Simulation summary

ZrTiCoSi2 (I-4m2, No. 119) by r²SCAN → net spin moment 0.33 μ_B/atom
CsMg3ZnPAs2 (Pmm2), -1.5% biaxial strain in the (010) plane, other dimensions held by r²SCAN → electron band mass 0.33 m_e
Ba2PbTiO6 (Fm-3m, No. 225), +3% (001) biaxial strain by GGA-PBEsol (remark: doubtful) → lowest q = 0 optical phonon frequency ν_opt (minus sign if imaginary) -66.05 1/cm
NiRu3Co2 (Amm2, No. 38), +3% (100) biaxial strain by GGA-PBEsol → N(E) within ~0.2 eV of EF 1.285 states/eV per atom, spin polarisation near the Fermi level -7.29 %, maximum local spin moment 1.232 μ_B, strain energy 32.67 meV/atom, mean biaxial stress (tension positive) 13.79 GPa
ScCu2Zn (Pm-3m, No. 221) by PET-OMAD-S (machine-learned potential) → S-wave velocity of the polycrystalline material 2.313 km/s, Debye temperature (elastic) 318.3 K
rock-salt TiC (Fm-3m), -1% uniaxial strain along [110] by PBEsol+DMFT → maximum PM-phase persistent d-shell moment 0.030 μ_B, largest unscreened (instantaneous) d-shell local moment 1.485 μ_B, quasiparticle mass enhancement 1/Z 1.037
Y3PdAg2 (P4/mmm) by PBEsol+DMFT → maximum PM-phase persistent d-shell moment 0.020 μ_B, largest unscreened (instantaneous) d-shell local moment 0.745 μ_B, quasiparticle mass enhancement 1/Z 1.002
MnNiCu5 (Cm) by r²SCAN (remark: not the ground state) → formation enthalpy 0.03 eV atom⁻¹
ordered FeIr2In0.75Ga0.25 (Pm-3m, No. 221) by r²SCAN → formation enthalpy -0.17 eV atom⁻¹
ordered Hf0.25Zr0.5Ti0.25O2 (I4/mmm, No. 139) by TASK → optical absorption threshold at 10 per micron 3.279 eV, reflectivity at 589 nm 17.26 %, index of refraction at 589 nm 2.421, optical extinction coefficient at a wavelength of 589 nm 0.000, index of refraction at 193 nm 2.092, optical extinction coefficient at a wavelength of 193 nm 0.968
ordered Hf0.5Ti2.5C2 (P3m1, No. 156), pressure: 4 GPa by rev-vdW-DF2 → N(E) within ~0.2 eV of EF 0.332 states/eV per atom
ZrTa2Ti3Sn3 (Amm2, No. 38) by r²SCAN → Debye temperature (elastic) 276.8 K
MgSn3O4 (I4mm), +3.6% shear strain between [110] and [001] by HSE → calculated smallest direct gap 2.297 eV
Au2InBi (P4/mmm), -1.5% uniaxial strain along [100] by vdW-DF-C09 → N(E) within ~0.2 eV of EF 0.437 states/eV per atom, average Fermi velocity 9.851 10⁵ m/s
SnH3Cl (Cmc21) by HSE12 → calculated smallest direct gap 6.289 eV, harmonic average of the effective mass of holes over crystal directions 1.640 m_e
LaLuO3 (P3m1, No. 156), -0.8% (11-20) biaxial strain by mBJ → harmonic average of the effective mass of holes over crystal directions 1.647 m_e
H4SnNBr3 (R3, No. 146) by r²SCAN → cell volume per atom 22.7 A^3/atom
HfW2S8 (P-3m1, No. 164) by rev-vdW-DF2 → cell volume per atom 25.1 A^3/atom
C14H30Cl2N4O8 (P1, No. 1), pressure: 2 GPa by PET-MAD-S 1.6+D3(BJ) (machine-learned potential) → cell volume per atom 7.5 A^3/atom [measured: C14H30Cl2N4O8 (P1) at ambient pressure: volume 8.63 Å³/atom (293 K, diffraction)]
Ti3Sn (Pmmn, No. 59), ε_[001] = +2%, uniaxial by GGA-PBEsol → N(E) within ~0.2 eV of EF 1.101 states/eV per atom, strain energy 3.359 meV/atom, σ_uniaxial (tensile > 0) 3.246 GPa
Fe2InSi (P4/mmm), spins ferromagnetic by TM → cell volume per atom 12.7 A^3/atom
Mn2Rh3Ge (P-3m1, No. 164) by SevenNet-0 (machine-learned potential) → cell volume per atom 14.1 A^3/atom
Ti4AlC2S (P-6m2, No. 187) by PET-OMAD-S (machine-learned potential) (remark: without LO-TO splitting) → highest-frequency Γ mode without LO–TO splitting 640 1/cm
Fe (Fm-3m, No. 225), ε_[111] = +1.5%, uniaxial by WC (remark: doubtful: differences from other cells or methods may come from unequal k-meshes, smearings or other settings) → net spin moment 0.42 μ_B/atom [measured: unstrained Fe (bcc, Im-3m): saturation moment per atom 2.2 μB]